Computed values

crystal	symmetry	system	method	remark	result	experiment
ordered Mg0.6Zn0.4O	R-3m, No. 166	under uniaxial strain of -3% in the [1-100] direction	GGA-PBEsol	-	a 2.937 Å; cell length c 36.87 Å; theoretical density 5.035 g/cm^3; mean nearest-neighbor separation 2.070 Å; shortest bond length from O to its first coordination sphere 2.061 Å; longest O–X distance (X = first-shell neighbor) 2.151 Å	-
ScB4N5	R3m, No. 160	cell parameters taken from AlB4N5	GGA-PBE	-	calculated band gap 1.89 eV	-
Zn2HgMgTe4	P-4m2, No. 115	under uniaxial strain of -1.5% in the [100] direction	PET-OMat-S (machine-learned potential)	-	volume per atom 32.3 Å³/atom	-
AlInScN3	Cm, No. 8	Cm site ordering, fraction of unlike pairs = 29%	r2SCAN+rVV10	-	harmonic mean of the directional hole effective masses 0.672 m_e	-
Sn2LaKO6	Fm-3m, No. 225	-	MACE-MPA-0 (machine-learned potential)	-	polycrystalline longitudinal elastic wave velocity vl 6.466 km/s; transverse sound velocity vt of the polycrystalline aggregate 3.729 km/s; Debye temperature from elastic constants 515.0 K	-
tetragonal NaNbO3	P4/mbm	+1% biaxial strain in the (100) plane	PET-OMAD-S+D3(BJ) (machine-learned potential)	-	E_strained − E_unstrained 2.574 meV atom⁻¹; average in-plane stress (σxx + σyy)/2 (tensile > 0) 3.450 GPa	-
Lu4O3Se3	Cm, No. 8	-	GGA-PBE	-	Se-site bond distance averaged over the first neighbor shell 2.877 Å	-
GeSi2N4	P21/m, No. 11	-	revPBE+D3(BJ)	-	harmonic mean of the directional hole effective masses 1.133 m_e	-
ZnCdSeTe	R3m, No. 160	-	MACE-MPA-0 (machine-learned potential)	-	lowest Γ-point phonon frequency excluding acoustic modes (imaginary reported as negative) 40.11 cm^-1	-
beta-silicon nitride	-	-	HSE06+D3(BJ)	-	calculated direct band gap 5.966 eV	Si3N4 (cubic spinel, Fd-3m): band gap = 4.8 eV (powder, soft X-ray absorption and emission spectroscopy)
AgAuCu2	Pmm2, No. 25	(001)-plane biaxial strain: +1%, cell clamped out of plane	LDA (VWN)	doubtful	DOS within ~0.2 eV of EF 0.291 states/eV per atom	-
PtCrS4	P2/m, No. 10	-	LAK	-	DOS within ~0.2 eV of EF 0.370 states/eV per atom; DOS spin polarization near EF 18.67 %; highest spin magnetic moment among all atomic sites 2.858 μB	-
Ta2O5	Pmmn	+2.25% biaxial strain in the (010) plane	HSE06@PBE	-	calculated band gap 4.27 eV	Ta2O5 (phase not stated): band gap = 4.0 eV (n-type)
rhombohedral bismuth ferrite	R3c, No. 161	20 GPa	GGA-PBE	-	harmonic mean of the directional hole effective masses 2.873 m_e; highest spin magnetic moment among all atomic sites 3.496 μB	BiFeO3 (R3c) at ambient pressure: ordered moment = 3.8 μB (for Fe, approximate)
Ga2InScO6	R3, No. 146	(0001) plane strained biaxially by +0.8%	HSE	-	calculated direct band gap 4.150 eV	-
Ti2Nb3CrN6	Cm	-	GGA-PBEsol	-	magnetic moment per atom 0.15 μB/atom	-
In2Si2O7	C2/m	+0.75% biaxial strain in the (100) plane	GGA-PBE	-	average electron effective mass 0.35 m_e	-
AlGaO3	R3c	+3.6% biaxial strain in the (0001) plane, other dimensions held	r²SCAN	-	harmonic mean of the directional hole effective masses 1.968 m_e; E_strained − E_unstrained 42.69 meV atom⁻¹; average in-plane stress (σxx + σyy)/2 (tensile > 0) 19.46 GPa	-
Ti2Mo2S3Se5	P3m1	-	HSE	-	calculated band gap 0.00 eV	-
CdZnTe2	P-4m2	-	LDA	-	lowest Γ-point phonon frequency excluding acoustic modes (imaginary reported as negative) 44.35 cm^-1	-
MgSrBr4	P4/mmm, No. 123	-	GGA-PBEsol	-	calculated band gap 1.78 eV	-
Hf3SrO6	P4/mmm, No. 123	-	r2SCAN+rVV10	-	D(EF) 0.536 states/eV per atom	-
AuAgO	Cmme, No. 67	-	r2SCAN+D4	-	average electron effective mass 0.49 m_e	-
Al5Nb3	Pmmm, No. 47	-	PET-OMAD-S (machine-learned potential)	-	bulk modulus 129 GPa	-